Calculated properties

Formula	Space group	Case	Method	Remark	Result	experimental value
HFeO$_2$	P$\bar{1}$, triclinic	-	r2SCANh	-	maximum local spin moment 4.131 μ_B	HFeO2 (goethite, Pnma): ordered moment = 3.8 μB (for Fe)
YGaO3	P63cm	on the lattice of ScGaO3	SevenNet-l3i5 (machine-learned potential)	-	bulk modulus 246 GPa	-
GaInO$_3$	R$\bar{3}$, rhombohedral	-	MACE-MPA-0 (machine-learned potential)	-	formation energy per atom -1.8 eV per atom	-
GaIn$_2$PAs$_2$	Imm2, orthorhombic	-	PBEsol	-	wavenumber of the lowest-lying optical phonon at the Brillouin zone centre (negative if imaginary) 53.66 cm⁻¹	-
CaFe4Sb12	Im-3	-	PBE	-	atomic volume 23 A^3/atom	-
ordered MoS$_{1.5}$Te$_{0.5}$	P3m1, trigonal	-	r2SCAN	-	calculated VBM–CBM gap 0.4 eV	-
SnSiC2	P3m1	-	GLLB-SC	-	orientationally averaged effective hole mass (harmonic average) 0.447 m0	-
lithium metahafnate (Li$_2$HfO$_3$)	C2/c, monoclinic	-	MACE-MPA-0 (machine-learned potential)	-	formation energy per atom -3.0 eV per atom	formation enthalpy = -1774 kJ/mol (monoclinic, 298 K)
NbVCSi	R3m, rhombohedral	on the lattice of TiNbCSi	PBE	-	N(E) within ~0.2 eV of E$_F$ 0.932 states/eV per atom; mean Fermi speed 3.369 10⁵ m/s	-
SnZnO$_2$	P4/nmm, tetragonal	-	PBE+D3(BJ)	-	formation energy per atom -1.2 eV per atom	-
cubic caesium lead fluoride	-	-1% uniaxial strain along [111]	LDA	-	unit-cell edge length a 4.715 Å; theoretical density 6.292 g cm⁻³; ⟨d$_{NN}$⟩ 2.550 Å; shortest F–neighbor distance in the first coordination shell 2.357 Å; distance from F to its farthest first-shell neighbor 2.357 Å; ⟨ε$_⊥$⟩ 0.414 %	unstrained CsPbF3 (Pm-3m): a = 4.803 Å (298 K, neutron powder diffraction), density = 6 g/cm³
ordered Sn$_{0.1}$Si$_{0.4}$Ge$_{0.5}$	I$\bar{4}$, tetragonal	-	AM05	-	formation energy per atom 0.0 eV per atom	-
NaLiNbSe2	P3m1	-	PBEsol	doubtful: it includes the strain energy of another functional's geometry	formation energy per atom -0.7 eV per atom	-
MoW$_2$	P$\bar{3}$m1, trigonal	+3% biaxial strain in the (0001) plane	PBEsol	-	atomic volume 16 A^3/atom	-
CdHgS2	P-4m2	-	r2SCAN	without LO-TO splitting	highest-frequency Γ mode without LO–TO splitting 279 cm⁻¹	-
Co3Ni3Cu2	Pmm2	-1% biaxial strain in the (100) plane	PET-OMat-S (machine-learned potential)	-	energy relative to the unstrained structure 2.418 meV/atom; average of the two in-plane principal stresses (tension taken as positive) -3.544 GPa	-
rock-salt germanium(II) sulfide	-	-	GW (G₀W₀@PBE)	doubtful: the gap is so narrow that the bands may be crossed or inverted	calculated VBM–CBM gap 0.1 eV	GeS (Pnma): band gap = 1.77 eV (298 K)
CoMn$_3$Si$_4$	R3, rhombohedral	-3% uniaxial strain along [0001]	PBE	-	total magnetic moment per atom 0.2 μB/atom	-
AlIn$_6$As$_7$	Cm, monoclinic	-1.6% uniaxial strain along [100]	r2SCAN	-	distance from In to its farthest first-shell neighbor 2.652 Å; ⟨ε$_⊥$⟩ 0.547 %	-
ordered CsSn$_{0.5}$Ge$_{0.5}$I$_3$	P4/m, tetragonal	-2% uniaxial strain along [100]	PBEsol	-	c 6.120 Å; theoretical density 4.754 g cm⁻³; ⟨d$_{NN}$⟩ 3.157 Å; shortest Ge–neighbor distance in the first coordination shell 2.918 Å; distance from Ge to its farthest first-shell neighbor 3.060 Å; ⟨ε$_⊥$⟩ 0.655 %	-
rhombohedral lanthanum iron oxide	R$\bar{3}$c, rhombohedral	at 6 GPa	HSE06	-	total magnetic moment per atom 0.0 μB/atom	LaFeO3 (orthorhombic perovskite, Pnma) at ambient pressure: saturation moment per atom = 0.0088 μB (single crystal, in a saturating field, weak ferromagnetic moment of canted antiferromagnet, bulk)
Pd	Fm-3m	-	r2SCAN	-	N(E) within ~0.2 eV of E$_F$ 2.076 states/eV per atom; mean Fermi speed 2.897 10⁵ m/s; polycrystalline shear modulus in the Voigt-Reuss-Hill approximation 42.19 GPa; Hill-averaged Young's modulus 117.7 GPa; elastic tensor component C$_{11}$ 214.9 GPa; elastic tensor component C$_{12}$ 171.0 GPa	shear modulus = 50 GPa (fcc, 293 K), Young's modulus = 121 GPa (fcc, 293 K, dynamic), C11 = 222.13 GPa (single crystal, 293 K, ultrasonic), C12 = 176 GPa (single crystal, 300 K)
Bi$_2$FeAlO$_6$	P4/mmm, tetragonal	under 4.5 GPa	PBEsol	doubtful	maximum local spin moment 1.841 μ_B	-
Ag3In3Au2	Pmm2	at 4 GPa	PBE	-	unit-cell edge length a 4.623 Å; cell parameter along the b axis 6.150 Å; c 5.377 Å; theoretical density 11.54 g cm⁻³; ⟨d$_{NN}$⟩ 2.910 Å; Au-site bond length averaged over the 10 nearest neighbours 2.978 Å	-